Relaxed structures from a DFT study of N on O's site in ZnInGaO4 (R3m)

They can include metastable forms and reference structures, such as a clean host or a free molecule. Learned potentials proposed many of the starting structures, and made any amorphous part.

A periodic cell (Ga9In9NO35Zn9, charge +3, atomic moments summing to 1.6 μB), relaxed in r2SCAN with forces of up to 0.60 eV/Å left:
63
Lattice="-4.966 -8.6013 0 4.966 -8.6013 0 -1.6553 -4.7785 8.5883" pbc="T T T"
Zn 3.287 -5.853 0.019
Zn -0.019 -5.735 0.029
Zn 1.605 -2.872 0.027
Zn 0.023 -12.079 0.241
O -1.75 -12.542 0.548
O -3.364 -9.547 0.529
O 0.024 -15.32 0.58
O 1.779 -12.558 0.605
O 3.355 -9.573 0.572
O -1.67 -6.681 0.578
O 1.624 -6.719 0.578
O -0.041 -3.835 0.561
O 0.009 -11.443 2.31
O -1.531 -8.687 2.279
O -3.315 -11.48 2.442
O 1.564 -8.687 2.387
Ga -0.002 -15.31 2.541
Ga -1.695 -12.444 2.534
Ga -3.267 -9.577 2.467
Ga 3.303 -9.56 2.529
Ga -1.634 -6.737 2.538
Ga 1.638 -6.734 2.545
Ga -0.011 -3.828 2.517
O -1.67 -14.364 2.551
O 1.656 -14.378 2.647
Ga 1.702 -12.46 2.588
O 3.306 -11.445 2.581
O 0.014 -5.758 2.566
O 0.018 -17.229 2.653
Ga -0.01 -9.621 2.768
O -1.603 -12.334 4.437
O -3.147 -9.57 4.403
O -1.724 -18.036 4.535
O -3.246 -15.377 4.54
O -0.089 -15.3 4.542
O -4.951 -12.398 4.46
O 1.601 -12.364 4.491
O -1.633 -6.791 4.479
O -0.043 -9.597 4.591
In 0.135 -17.261 5.28
In -1.662 -14.192 5.433
In 1.657 -14.335 5.478
In 3.311 -11.451 5.506
In -3.302 -11.439 5.511
In -0.009 -5.723 5.494
In 1.556 -8.639 5.567
In 0.003 -11.466 5.677
In -1.666 -8.596 5.696
O -4.98 -10.423 6.538
O -1.67 -4.77 6.548
O 0.027 -13.371 6.601
O -3.332 -13.333 6.552
O -3.392 -7.647 6.581
O 0.034 -7.614 6.647
O -1.681 -10.525 6.66
O 1.705 -10.471 6.654
N -1.655 -15.33 7.549
O -1.687 -14.443 8.488
Zn -3.507 -13.272 8.503
Zn 0.189 -13.313 8.537
Zn -4.941 -10.599 8.494
Zn -3.307 -7.646 8.543
Zn -1.668 -4.785 8.496

A periodic cell (Ga9In9NO35Zn9, charge +2, atomic moments summing to 0.7 μB), relaxed in r2SCAN with forces of up to 0.19 eV/Å left:
63
Lattice="-4.966 -8.6013 0 4.966 -8.6013 0 -1.6553 -4.7785 8.5883" pbc="T T T"
Zn 3.289 -5.859 0.027
Zn -0.014 -5.739 0.024
Zn 1.645 -2.882 0.031
Zn 0.014 -12.006 0.141
O -3.35 -9.553 0.528
O 0.027 -15.335 0.58
O -1.75 -12.566 0.591
O 1.766 -12.58 0.621
O 3.338 -9.569 0.563
O -1.664 -6.689 0.577
O 1.62 -6.73 0.581
O -0.029 -3.829 0.557
O 0.004 -11.464 2.329
O -1.541 -8.68 2.302
O 1.565 -8.686 2.396
Ga -0.004 -15.318 2.549
O -1.667 -14.39 2.545
Ga -1.684 -12.468 2.546
O -3.308 -11.479 2.476
Ga -3.269 -9.577 2.463
Ga 3.301 -9.558 2.516
Ga -1.633 -6.733 2.533
Ga 1.639 -6.735 2.549
Ga -0.009 -3.822 2.512
O 0.016 -17.235 2.635
Ga 1.691 -12.463 2.567
O 3.306 -11.441 2.563
O 0.014 -5.751 2.565
O 1.655 -14.389 2.658
Ga -0.011 -9.637 2.719
O -3.162 -9.556 4.409
O -1.717 -18.03 4.529
O -3.258 -15.365 4.538
O -0.084 -15.3 4.545
O -4.971 -12.385 4.45
O -1.608 -12.375 4.458
O 1.621 -12.356 4.475
O -1.628 -6.779 4.479
O -0.034 -9.59 4.564
In 0.124 -17.242 5.316
In 1.655 -14.326 5.476
In -3.304 -11.437 5.495
In 3.309 -11.44 5.513
In -0.008 -5.711 5.499
In -1.659 -14.217 5.558
In 1.566 -8.622 5.568
In 0.008 -11.46 5.652
In -1.658 -8.589 5.681
O -4.98 -10.415 6.541
O -1.67 -4.763 6.546
O -3.395 -13.279 6.552
O 0.09 -13.323 6.597
O -1.676 -10.513 6.649
O -3.376 -7.644 6.588
O 0.031 -7.615 6.646
O 1.704 -10.456 6.653
N -1.668 -15.347 7.461
O -1.683 -14.431 8.526
Zn 0.093 -13.359 8.543
Zn -3.42 -13.318 8.513
Zn -4.944 -10.607 8.502
Zn -1.669 -4.8 8.496
Zn 1.637 -16.256 8.558

A periodic cell (Ga9In9NO35Zn9, charge +5), relaxed in r2SCAN with forces of up to 0.64 eV/Å left:
63
Lattice="-4.966 -8.6013 0 4.966 -8.6013 0 -1.6553 -4.7785 8.5883" pbc="T T T"
Zn 1.575 -2.854 0.027
Zn -0.024 -5.718 0.055
Zn 0.034 -12.213 0.283
O -1.739 -12.509 0.509
O -3.368 -9.533 0.516
O 0.008 -15.28 0.572
O 1.795 -12.519 0.575
O 3.37 -9.581 0.568
O -1.682 -6.655 0.566
O 1.644 -6.685 0.569
O -0.052 -3.82 0.557
O 0.011 -11.443 2.293
O -1.528 -8.684 2.25
O -3.315 -11.473 2.379
O 1.563 -8.684 2.368
Ga 0 -15.297 2.533
Ga -3.268 -9.567 2.473
Ga 3.305 -9.559 2.534
Ga -1.641 -6.73 2.546
Ga 1.636 -6.729 2.54
O 0.009 -5.755 2.493
Ga -0.011 -3.826 2.532
O 0.02 -17.217 2.629
O 1.659 -14.355 2.603
O -1.675 -14.328 2.58
Ga 1.707 -12.45 2.633
Ga -1.707 -12.416 2.552
O 3.305 -11.451 2.602
Ga -0.011 -9.608 2.776
O -1.616 -12.302 4.445
O -3.146 -9.597 4.398
O -1.718 -18.047 4.527
O -3.276 -15.382 4.522
O -0.069 -15.305 4.529
O -4.919 -12.431 4.469
O 1.58 -12.393 4.522
O -1.63 -6.792 4.475
O -0.06 -9.619 4.59
In 0.133 -17.283 5.264
In -1.677 -14.204 5.311
In 1.662 -14.355 5.511
In 3.316 -11.468 5.505
In 1.553 -8.658 5.539
In -0.016 -5.741 5.53
In -3.309 -11.45 5.556
In -0.008 -11.486 5.702
In -1.672 -8.606 5.692
O -4.983 -10.444 6.54
O -3.275 -13.402 6.586
O -0.044 -13.444 6.634
O 1.696 -10.49 6.631
O -3.404 -7.663 6.575
O -1.672 -4.778 6.564
O -1.683 -10.534 6.685
O 0.043 -7.634 6.653
N -1.607 -15.304 7.701
Zn 3.299 -13.357 8.506
Zn -3.589 -13.204 8.496
Zn 0.32 -13.222 8.521
Zn -4.941 -10.587 8.481
Zn -3.283 -7.635 8.522
O -1.685 -14.482 8.552
Zn 1.625 -10.603 8.564

A periodic cell (Ga9In9NO35Zn9, charge +4, atomic moments summing to 0.7 μB), relaxed in r2SCAN with forces of up to 0.69 eV/Å left:
63
Lattice="-4.966 -8.6013 0 4.966 -8.6013 0 -1.6553 -4.7785 8.5883" pbc="T T T"
Zn 3.302 -5.826 0
Zn -0.025 -5.726 0.031
Zn 1.593 -2.865 0.028
Zn 0.05 -12.137 0.268
O -1.728 -12.517 0.518
O -3.374 -9.542 0.525
O 0.018 -15.313 0.578
O 1.802 -12.559 0.606
O 3.367 -9.58 0.573
O -1.673 -6.663 0.576
O 1.641 -6.681 0.571
O -0.042 -3.832 0.557
O 0.012 -11.44 2.301
O -1.531 -8.687 2.258
O -3.311 -11.481 2.402
O 1.566 -8.679 2.363
Ga -0.002 -15.308 2.543
Ga -1.691 -12.429 2.539
Ga -3.264 -9.575 2.473
Ga 3.301 -9.565 2.536
Ga -1.636 -6.738 2.547
Ga 1.635 -6.727 2.547
Ga -0.011 -3.832 2.519
O 1.655 -14.38 2.638
O -1.671 -14.346 2.561
Ga 1.705 -12.465 2.603
O 3.306 -11.451 2.592
O 0.011 -5.76 2.551
O 0.018 -17.229 2.654
Ga -0.008 -9.611 2.77
O -1.609 -12.319 4.437
O -3.145 -9.586 4.402
O -1.73 -18.044 4.531
O -3.256 -15.387 4.532
O -0.095 -15.302 4.543
O -4.936 -12.41 4.46
O 1.584 -12.385 4.504
O -1.635 -6.8 4.483
O -0.051 -9.607 4.587
In 0.131 -17.271 5.262
In -1.681 -14.193 5.366
In 1.653 -14.356 5.486
In 3.309 -11.464 5.495
In -3.304 -11.448 5.528
In -0.016 -5.737 5.499
In 1.549 -8.653 5.553
In -0.006 -11.479 5.679
In -1.667 -8.604 5.697
O -4.985 -10.433 6.534
O -1.677 -4.777 6.55
O -3.317 -13.365 6.561
O -0.018 -13.416 6.628
O 1.698 -10.488 6.643
O -3.401 -7.664 6.58
O -1.681 -10.537 6.668
O 0.043 -7.626 6.652
N -1.632 -15.28 7.661
O -1.678 -14.424 8.532
Zn 3.298 -13.377 8.493
Zn -3.587 -13.212 8.488
Zn 0.29 -13.239 8.537
Zn -4.942 -10.592 8.485
Zn -3.298 -7.647 8.538

A periodic cell (Ga9In9NO35Zn9, charge +3, atomic moments summing to 1.6 μB), relaxed in r2SCAN with forces of up to 0.15 eV/Å left:
63
Lattice="-4.966 -8.6013 0 4.966 -8.6013 0 -1.6553 -4.7785 8.5883" pbc="T T T"
Zn 4.923 -8.651 0.026
Zn 1.65 -8.619 0.014
Zn -1.498 -2.847 0.006
N -2.5 -4.653 0.348
O -1.818 -5.731 0.376
O -0.159 -15.347 0.61
O -1.672 -12.478 0.566
O -3.332 -9.554 0.553
O -0.008 -9.569 0.551
O 3.28 -9.607 0.562
O 1.613 -6.732 0.587
O 0.125 -3.765 0.588
O 0.137 -11.564 2.274
O -1.649 -8.442 2.272
O 3.249 -11.552 2.419
O -0.078 -5.776 2.416
O -0.021 -17.217 2.512
O -1.693 -14.355 2.548
O 1.639 -14.372 2.506
Ga -1.621 -12.453 2.534
Ga 0.013 -9.565 2.508
Ga 3.284 -9.587 2.517
Ga -3.303 -9.525 2.517
O 1.645 -8.606 2.51
Ga 0.036 -3.835 2.527
Ga -0.048 -15.309 2.586
O -3.26 -11.447 2.565
Ga 1.618 -6.701 2.567
Ga 1.672 -12.51 2.758
Ga -1.683 -6.646 2.798
O -1.68 -18.195 4.438
O -4.964 -12.47 4.444
O -0.067 -9.608 4.418
O -3.243 -9.497 4.444
O -3.346 -15.272 4.512
O 0.012 -15.276 4.513
O -1.581 -12.414 4.461
O 1.618 -12.477 4.59
O -1.673 -6.683 4.632
In -3.277 -11.461 5.434
In 0.008 -17.196 5.457
In -1.656 -14.329 5.543
In 3.294 -11.504 5.465
In 1.642 -8.621 5.487
In -0.015 -11.475 5.628
In -1.652 -8.613 5.626
In 1.624 -14.357 5.721
In 0.012 -5.717 5.65
O -4.984 -10.521 6.447
O -1.638 -16.295 6.626
O -1.672 -10.521 6.626
O 1.671 -10.502 6.607
O 0.034 -7.673 6.62
O -0.043 -13.386 6.66
O -3.293 -13.305 6.658
O -3.347 -7.689 6.672
O -1.646 -4.742 6.66
Zn -0.659 -19.171 8.167
Zn -1.893 -16.154 8.513
Zn -1.446 -10.383 8.536
Zn -4.908 -16.218 8.571
Zn -3.327 -13.528 8.567
Zn 1.522 -10.536 8.566

A periodic cell (Ga9In9NO35Zn9, charge +2, atomic moments summing to 2.5 μB), relaxed in r2SCAN with forces of up to 0.17 eV/Å left:
63
Lattice="-4.966 -8.6013 0 4.966 -8.6013 0 -1.6553 -4.7785 8.5883" pbc="T T T"
Zn -1.663 -14.328 0.029
Zn -4.943 -8.614 0.03
Zn 1.646 -8.599 0.029
Zn -3.293 -5.808 0.018
Zn -1.581 -2.844 0.015
N 1.637 -12.412 0.129
O 0.012 -15.291 0.548
O -1.662 -12.398 0.549
O -0.025 -9.565 0.549
O 3.318 -9.568 0.549
O -3.285 -9.573 0.558
O -1.648 -6.709 0.56
O 1.65 -6.686 0.558
O 0.021 -3.819 0.56
O 1.666 -14.228 2.36
O 0.097 -11.523 2.377
O 3.225 -11.53 2.362
O -0.002 -17.199 2.486
Ga 0.005 -15.277 2.524
O -1.645 -14.328 2.487
Ga -1.639 -12.419 2.527
O -3.304 -11.478 2.536
Ga -3.3 -9.562 2.519
Ga 0.005 -9.572 2.526
Ga 3.303 -9.567 2.523
O -1.642 -8.6 2.534
O 1.655 -8.612 2.487
Ga -1.647 -6.688 2.537
Ga 1.659 -6.69 2.52
O -0.001 -5.731 2.523
Ga 0.004 -3.828 2.537
Ga 1.655 -12.423 2.838
O -1.652 -18.219 4.462
O -3.297 -15.297 4.465
O 0.054 -15.263 4.462
O -5.021 -12.38 4.478
O -1.592 -12.397 4.463
O -3.32 -9.551 4.472
O 0.009 -9.625 4.462
O -1.718 -6.662 4.476
O 1.658 -12.425 4.653
In -0.002 -17.2 5.497
In -1.647 -14.318 5.51
In -3.297 -11.466 5.506
In -1.65 -8.612 5.506
In 1.645 -8.614 5.509
In -0.005 -5.73 5.521
In 1.654 -14.348 5.679
In -0.018 -11.458 5.684
In 3.321 -11.46 5.681
O -1.655 -16.247 6.584
O -3.311 -13.365 6.572
O -1.689 -10.491 6.624
O -0.012 -7.65 6.572
O -0.032 -13.402 6.656
O -4.94 -10.485 6.652
O 1.659 -10.471 6.655
O -3.32 -7.68 6.651
O -1.627 -4.794 6.658
Zn -1.743 -16.196 8.539
Zn -3.318 -13.381 8.536
Zn -0.003 -7.639 8.536
Zn -1.654 -10.514 8.586

A periodic cell (Ga9In9NO35Zn9, charge +5), relaxed in r2SCAN with forces of up to 0.52 eV/Å left:
63
Lattice="-4.966 -8.6013 0 4.966 -8.6013 0 -1.6553 -4.7785 8.5883" pbc="T T T"
Zn 0.034 -17.078 0.048
Zn -0.281 -11.13 0.017
Zn 1.65 -8.644 0.01
O -1.977 -6.404 0.048
Zn -1.399 -2.696 0.017
Zn 2.992 -5.893 0.155
O -0.104 -15.152 0.521
O -1.624 -12.495 0.509
O -3.309 -9.534 0.553
O 3.334 -9.473 0.58
O -0.065 -9.381 0.606
O 0.072 -3.811 0.583
O 1.443 -6.803 0.657
O 0.138 -11.492 2.23
O 3.231 -11.518 2.336
O 1.7 -14.261 2.419
O -1.672 -8.433 2.424
O 0.02 -17.137 2.531
Ga 0.003 -15.219 2.49
O -1.722 -14.352 2.497
Ga -1.606 -12.435 2.478
Ga -3.289 -9.509 2.513
Ga 3.332 -9.544 2.536
O -0.105 -5.757 2.485
Ga 0.011 -3.827 2.532
O -3.26 -11.454 2.551
Ga -0.001 -9.504 2.568
O 1.68 -8.627 2.646
Ga 1.588 -6.724 2.623
Ga 1.655 -12.43 2.776
Ga -1.714 -6.622 2.855
O -1.471 -12.404 4.394
O -1.543 -18.257 4.52
O 0.041 -15.222 4.483
O -4.952 -12.408 4.48
O -0.026 -9.627 4.484
O -3.262 -9.546 4.491
O -3.263 -15.31 4.565
O 1.631 -12.453 4.605
O -1.676 -6.676 4.69
In -3.163 -11.527 5.314
In 0.074 -17.129 5.388
In -1.603 -14.282 5.459
In 3.311 -11.557 5.5
In 1.673 -8.659 5.497
In 0.037 -11.462 5.679
In -1.619 -8.626 5.663
In 0.051 -5.742 5.68
In 1.661 -14.352 5.773
O -3.212 -13.355 6.567
O -1.649 -10.554 6.634
O 0.079 -7.694 6.636
O -0.03 -13.405 6.658
O 1.794 -10.514 6.72
O -3.349 -7.718 6.719
O -1.594 -4.729 6.677
O -4.663 -10.632 6.81
O -1.5 -16.689 6.87
Zn -1.562 -18.339 7.991
N -4.43 -10.401 8.1
Zn -3.378 -13.382 8.509
Zn -4.933 -16.219 8.582
Zn -1.568 -10.416 8.562

A periodic cell (Ga9In9NO35Zn9, charge +4, atomic moments summing to 0.8 μB), relaxed in r2SCAN with forces of up to 0.16 eV/Å left:
63
Lattice="-4.966 -8.6013 0 4.966 -8.6013 0 -1.6553 -4.7785 8.5883" pbc="T T T"
Zn 1.646 -8.633 0.012
Zn -1.418 -2.745 0.007
Zn 0.019 -17.1 0.059
O -1.952 -6.405 0.067
Zn 2.983 -5.852 0.089
O -1.612 -12.491 0.525
O -0.176 -15.195 0.56
O -3.304 -9.54 0.55
O 3.317 -9.513 0.567
O -0.093 -9.366 0.588
O 1.448 -6.775 0.639
O 0.076 -3.827 0.583
O 0.141 -11.483 2.249
O 3.228 -11.536 2.328
O 1.661 -14.253 2.439
O -1.673 -8.426 2.417
O 0.01 -17.161 2.514
Ga -0.03 -15.241 2.505
O -1.734 -14.336 2.545
Ga -1.607 -12.427 2.491
O -3.262 -11.457 2.539
Ga 3.327 -9.565 2.531
Ga -3.287 -9.512 2.507
O -0.107 -5.762 2.496
Ga 0.014 -3.833 2.532
Ga -0.001 -9.497 2.552
O 1.683 -8.624 2.595
Ga 1.59 -6.721 2.604
Ga 1.654 -12.421 2.807
Ga -1.735 -6.612 2.821
O -1.475 -12.385 4.406
O -1.556 -18.261 4.507
O 0.033 -15.267 4.497
O -4.947 -12.415 4.474
O -0.002 -9.612 4.468
O -3.236 -9.534 4.463
O -3.264 -15.334 4.557
O 1.667 -12.444 4.631
O -1.673 -6.669 4.664
In 0.086 -17.185 5.438
In -1.603 -14.282 5.437
In -3.173 -11.505 5.363
In 1.696 -8.668 5.524
In 3.359 -11.541 5.573
In -1.604 -8.622 5.638
In 0.051 -11.457 5.675
In 0.056 -5.746 5.661
In 1.667 -14.356 5.762
O -3.206 -13.373 6.56
O -1.617 -10.537 6.616
O 0.086 -7.692 6.636
O -0.028 -13.412 6.652
O -4.693 -10.602 6.714
O 1.783 -10.519 6.713
O -3.322 -7.706 6.698
O -1.587 -4.759 6.688
O -1.502 -16.725 6.894
Zn -1.404 -18.367 8.134
N -4.38 -10.285 8.082
Zn -3.418 -13.271 8.517
Zn -4.942 -16.223 8.585
Zn -1.986 -15.879 8.563
Zn -1.672 -10.462 8.571

A periodic cell (Ga9In9NO35Zn9, charge +1), relaxed in HSE06 with forces of up to 0.15 eV/Å left:
63
Lattice="-4.966 -8.6013 0 4.966 -8.6013 0 -1.6553 -4.7785 8.5883" pbc="T T T"
Zn -0.004 -17.178 0.013
Zn -0.008 -11.464 0.002
Zn -3.293 -5.723 0.005
Zn -1.648 -2.888 0.01
O -0.003 -15.275 0.553
O -1.661 -12.415 0.57
O 1.651 -12.415 0.56
O -0.005 -9.556 0.57
O -3.324 -9.547 0.587
O 3.317 -9.548 0.572
O -1.654 -6.692 0.578
O 1.656 -6.689 0.565
O 0.003 -3.825 0.58
N 0.006 -17.222 2.412
Ga 0.012 -15.233 2.535
O -1.651 -14.332 2.518
O 1.667 -14.325 2.514
Ga -1.643 -12.433 2.54
Ga 1.652 -12.429 2.543
O -3.295 -11.494 2.536
O 0.007 -11.474 2.53
O 3.303 -11.496 2.513
Ga 0.007 -9.565 2.541
O -1.636 -8.609 2.533
O 1.652 -8.612 2.517
Ga -1.647 -6.691 2.544
Ga 1.659 -6.694 2.538
O 0.007 -5.743 2.527
Ga 0.003 -3.839 2.547
Ga -3.23 -9.616 2.553
Ga 3.252 -9.617 2.557
O -1.614 -18.142 4.479
O -3.307 -15.295 4.486
O 0.007 -15.336 4.475
O -4.972 -12.423 4.496
O -1.653 -12.427 4.496
O 1.663 -12.428 4.504
O 0.001 -9.556 4.495
O -3.358 -9.527 4.471
O -1.659 -6.687 4.494
In -1.66 -14.338 5.549
In -0.003 -17.197 5.64
In 1.66 -14.336 5.563
In -3.316 -11.474 5.553
In -0.002 -11.467 5.552
In 3.314 -11.472 5.573
In -1.653 -8.593 5.553
In 1.653 -8.593 5.552
In 0 -5.734 5.557
O -1.668 -16.238 6.614
O -3.319 -13.381 6.614
O -0.002 -13.392 6.606
O -4.963 -10.518 6.619
O -1.675 -10.5 6.597
O 1.661 -10.5 6.6
O -3.301 -7.637 6.627
O -0.005 -7.636 6.615
O -1.655 -4.779 6.639
Zn -3.294 -13.361 8.577
Zn -0.022 -13.365 8.58
Zn -1.659 -10.512 8.582
Zn 1.637 -10.496 8.576
Zn -0.009 -7.667 8.578

A periodic cell (Ga9In9NO35Zn9, charge +1, net moment 2 μB), relaxed in DD-RSH-CAM with forces of up to 0.26 eV/Å left:
63
Lattice="-4.966 -8.6013 0 4.966 -8.6013 0 -1.6553 -4.7785 8.5883" pbc="T T T"
Zn -0.006 -11.466 0.003
Zn -1.642 -8.584 0.003
Zn 1.644 -8.597 0
Zn -3.302 -5.729 0.004
Zn 0 -5.735 0.002
Zn -1.655 -2.879 0.005
Zn 1.647 -2.888 0.003
O -0.002 -15.296 0.592
O -1.659 -12.418 0.578
O 1.648 -12.42 0.569
O -0.008 -9.559 0.578
O 3.319 -9.551 0.597
O -3.369 -9.524 0.641
O -1.655 -6.692 0.589
O 1.657 -6.691 0.582
O 0.002 -3.824 0.589
N 0.007 -17.209 2.539
Ga 0.039 -15.201 2.547
O -1.64 -14.333 2.524
O 1.685 -14.315 2.519
Ga -1.633 -12.442 2.544
Ga 1.655 -12.427 2.539
O -3.278 -11.505 2.523
O 0.007 -11.474 2.522
O 3.306 -11.509 2.518
Ga 0.024 -9.569 2.544
Ga 3.247 -9.644 2.548
O -1.611 -8.614 2.522
O 1.659 -8.618 2.522
Ga -1.636 -6.691 2.541
Ga 1.669 -6.699 2.54
O 0.017 -5.746 2.531
Ga 0.01 -3.843 2.542
Ga -3.163 -9.647 2.558
O -3.356 -9.528 4.441
O -1.648 -18.151 4.481
O -3.306 -15.294 4.486
O -0.002 -15.297 4.488
O -4.959 -12.415 4.48
O -1.661 -12.419 4.499
O 1.648 -12.419 4.491
O -0.007 -9.554 4.499
O -1.659 -6.7 4.481
In 1.656 -14.33 5.542
In 3.307 -11.469 5.542
In -0.004 -5.732 5.524
In -0.014 -17.193 5.61
In -1.665 -14.328 5.557
In -3.323 -11.477 5.562
In -0.005 -11.465 5.554
In -1.653 -8.586 5.561
In 1.645 -8.595 5.556
O -1.668 -16.239 6.599
O -3.335 -13.382 6.613
O -0.003 -13.382 6.599
O -4.969 -10.51 6.597
O -1.685 -10.495 6.586
O 1.657 -10.506 6.597
O -3.312 -7.642 6.599
O -0.009 -7.622 6.613
O -1.655 -4.776 6.582
Zn 3.269 -13.352 8.526
Zn 1.647 -10.506 8.587
